Q: What does r2SCANh, of the electrons alone, at long wavelengths give for Ti<sub>2</sub>PoO<sub>6</sub> in Pbcn, no. 60?
A: The index of refraction is 2.562 and the linear birefringence is 0.142.

Task: estimate the r2SCAN meta-GGA result for Cs4ZnBeSn2Te8 in Cc (temperature: 300).
Answer: lattice contribution to the thermal conductivity at room temperature, maximized over direction (Boltzmann equation, r2SCAN functional) 0.30 W m-1 K-1, direction-averaged phonon thermal conductivity of the isotopically pure crystal at room temperature from the Boltzmann transport equation with r2SCAN 0.25 W m-1 K-1, proportion of heat-carrying phonon scattering due to four-phonon interactions in an r2SCAN BTE calculation at room temperature 21.9 %, phonon mean free path at 50% cumulative lattice thermal conductivity at room temperature (BTE, r2SCAN) 14.8 nm, a-axis lattice thermal conductivity at room temperature (r2SCAN, phonon BTE) 0.29 W m-1 K-1 and b-axis lattice thermal conductivity at room temperature from the Boltzmann transport equation with r2SCAN 0.29 W m-1 K-1

Q: What does phonons alone in r2SCAN, at 300 K give for TiZnAl6 in P4/mmm (spin-orbit: if heavy)?
A: The intrinsic (phonon-limited) resistivity ρ<sub>e</sub>-ph at room temperature (r²SCAN plus SOC correction, if any) is 15.94 micro-ohm cm and the r2SCAN electron mean free path at room temperature, including any spin-orbit correction is 7.1 nm.

As measured, GaN (wurtzite, P63mc) has a thermal conductivity of 215 W/(m K) (in the basal plane, low defect density, natural isotopes) and a thermal conductivity of 225 W/(m K) (along c, low defect density, natural isotopes).
Q: What does Boltzmann equation in PET-MAD, on a structure that the potential relaxed and DFT didn't give for GaN in P6<sub>3</sub>mc, no. 186 (temperature: 300)?
A: The relative weight of the Wigner coherence term in κ<sub>lat</sub> at room temperature (BTE with an ML interatomic potential) is 0.09 %, the proportion of heat-carrying phonon scattering due to 4-phonon interactions at room temperature (Peierls-Boltzmann equation, machine-learning force field) is 5.8 %, the Λ<sub>50</sub> at room temperature (phonon BTE, MLIP) is 250.5 nm, the 300 K lattice thermal conductivity (LTC) along a from the Peierls–Boltzmann equation using a machine-learned potential is 179.60 W m-1 K-1, the b-axis lattice thermal conductivity at room temperature (machine-learned interatomic potential, phonon BTE) is 179.60 W m-1 K-1 and the lattice thermal conductivity along [001] at room temperature obtained by solving the BTE with MLIP force constants is 146.50 W m-1 K-1.

Q: What does r2SCAN meta-GGA give for the (11-20) face of Ba<sub>3</sub>Ir<sub>2</sub>O<sub>9</sub> in P-6m2, no. 187?
A: The surface energy is 0.65 J m⁻².

Q: What does G0W0@HSE06 (with r2SCAN's spin-orbit coupling added) give for Th(TeO3)2 in P21/c (start: HSE06)?
A: The min. E<sub>g</sub>^dir (G0W0+SOC, HSE06 start) is 5.97 eV and the minimum direct gap minus fundamental gap (G0W0 on HSE06, with spin-orbit coupling) is 0.05 eV.

Task: estimate the r2SCAN+rVV10 result for monoclinic Cs2SSeTe (130) in Cc, no. 9.
Answer: surface energy 0.32 J m⁻²

Task: estimate the Boltzmann equation in r2SCAN+rVV10 result for Cs2ZnSnTe4 in C2/c (temperature: 300).
Answer: mean κ<sub>lat</sub> at room temperature obtained by solving the phonon Boltzmann equation with r2SCAN force constants 0.25 W m-1 K-1, lowest directional κ<sub>L</sub> at room temperature (r2SCAN, phonon BTE) 0.19 W m-1 K-1, κ<sub>L</sub> anisotropy (max/min) at room temperature from the r²SCAN phonon BTE 1.61, mean relative phonon linewidth at room temperature (dispersion-corrected r2SCAN) 7.5 % and off-diagonal share of the phonon thermal conductivity at room temperature (r2SCAN including dispersion interactions) 50 %

Q: What does r2SCAN, from the elastic constants give for chalcopyrite MgSiAs2 in I-42d?
A: The polycrystalline P-wave velocity V<sub>P</sub> is 5.50 km s⁻¹, the polycrystalline shear wave velocity v<sub>s</sub> is 3.00 km s⁻¹ and the Θ<sub>D</sub> (elastic) is 345 K.

Q: What does r2SCAN meta-GGA give for Re3Ru2OsB9 in P3m1?
A: The shear modulus of elasticity is 245 GPa and the modulus of elasticity in tension is 594 GPa.

In experiments on ScBO3 (R-3c), the thermal conductivity is 23 W/(m K) (along c, 300 K, absolute steady-state longitudinal heat flow).
Task: estimate the r2SCAN meta-GGA result for ScBO<sub>3</sub> in R32, no. 155 (temperature: 300).
Answer: c-axis lattice thermal conductivity at room temperature from the Boltzmann transport equation with r2SCAN 12.12 W m-1 K-1

Task: estimate the Ziman's formula (on r2SCAN's electron-phonon coupling, with PBEsol's spin-orbit correction) result for Hf2BeB3 in Fmmm.
Answer: temperature coefficient of resistivity (TCR) due to electron-phonon scattering at room temperature 0.486 % per K

Task: estimate the r2SCAN meta-GGA result for the (112) face of MgGeP<sub>2</sub> in P-4m2, no. 115.
Answer: valence band maximum below the vacuum level 5.37 eV

Q: What does HSE06 with spin-orbit coupling where it matters, over all directions give for TiSnS<sub>3</sub> in Pnma, no. 62 (carriers: electrons)?
A: The electron effective mass is 0.99 m₀.

Q: What does r2SCAN meta-GGA give for the (113) face of HfTa<sub>2</sub>ReOsB<sub>2</sub> in Amm2, no. 38?
A: The surface energy is 3.28 J m⁻².

Q: What does r2SCAN+rVV10 give for the (001) face of LiMg<sub>2</sub>SbP in P2<sub>1</sub>, no. 4?
A: The surface energy is 0.64 J m⁻².

Q: What does r2SCANh, of the electrons alone, at long wavelengths give for CaTi<sub>2</sub>O<sub>5</sub> in Pmmn, no. 59?
A: The linear birefringence is 0.073 and the index of refraction is 1.947.

Q: What does HSE06 hybrid DFT give for CaMgSn<sub>2</sub>O<sub>6</sub> in R3, no. 146?
A: The computed direct band gap is 4.72 eV and the computed band gap with SOC is 4.46 eV.

Task: estimate the Boltzmann equation in r2SCAN+U result for ilmenite-type NiMnO<sub>3</sub> (temperature: 300) (remark: without scattering by spins).
Answer: mean phonon thermal conductivity κ<sub>ph</sub> at room temperature calculated using r2SCAN with a Hubbard U correction 25.0 W m-1 K-1, smallest principal value of the lattice thermal conductivity tensor at room temperature from the Boltzmann transport equation with r²SCAN+U 23.16 W m-1 K-1 and r2SCAN+U Boltzmann-transport phonon thermal conductivity anisotropy factor (highest/lowest direction) at room temperature 1.12

Q: What does r2SCAN meta-GGA give for hexagonal Ni<sub>3</sub>N?
A: The mean atomic volume is 9.6 A^3/atom.

Q: What does r2SCAN+rVV10 give for CdIn<sub>5</sub>S<sub>8</sub> in F-43m, no. 216?
A: The bulk modulus B<sub>0</sub> is 70 GPa.

Q: What does r2SCAN+rVV10 give for the (01-11) surface of CaMgTe2 in P-3m1?
A: The surface energy is 0.67 J m⁻².

Q: What does r2SCAN+rVV10, for the best-conducting or the mean polarisation give for CaY<sub>4</sub>BiSe<sub>4</sub> in I4/m, no. 87?
A: The energy of the lowest-lying plasmon mode for the most conducting or the mean polarization is 1.88 eV.

Q: What does r2SCAN+rVV10 give for the (110) face of Ag<sub>3</sub>Sn<sub>3</sub>Ge<sub>2</sub>P<sub>6</sub> in I-43m, no. 217?
A: The surface energy is 0.95 J m⁻².